Compound	Symmetry	Case	lab value	Functional	Remark	Average volume per atom [Å^3/atom]
trigonal Cu2 Mg1 N2	P$\bar{3}$m1	-	-	DFT-PBE	-	11
monoclinic Hf1 O8 Ti3	Pm	+2% (001) biaxial strain	-	GFN1-xTB (tight binding)	doubtful: it relaxed to a cell whose proportions differ from the given one's by over 8%	16
monoclinic Cd1 Mg1 Se4 Zn2	Pm	-	-	DFT-PBE	-	26
cubic Hg1 Te4 Zn3	P$\bar{4}$3m	at 2 GPa	-	Stillinger-Weber (force field)	-	29
trigonal As1 Ga3 P1 Sb1	P3m1	-0.75% (0001) biaxial strain	-	DFT (LDA)	-	23
Zn2SSe	P-4m2	+1.5% biaxial strain in the (110) plane	-	PET-OMat-S (machine-learned potential)	-	22
trigonal S	P3$_2$21	-	S (Fddd): volume 25.78 Å³/atom (diffraction)	r2SCAN+D4	-	24
orthorhombic Ga1 In1 N4 Sc2	Pmm2	+1% (001) biaxial strain	-	PET-OMAD-S (machine-learned potential)	-	11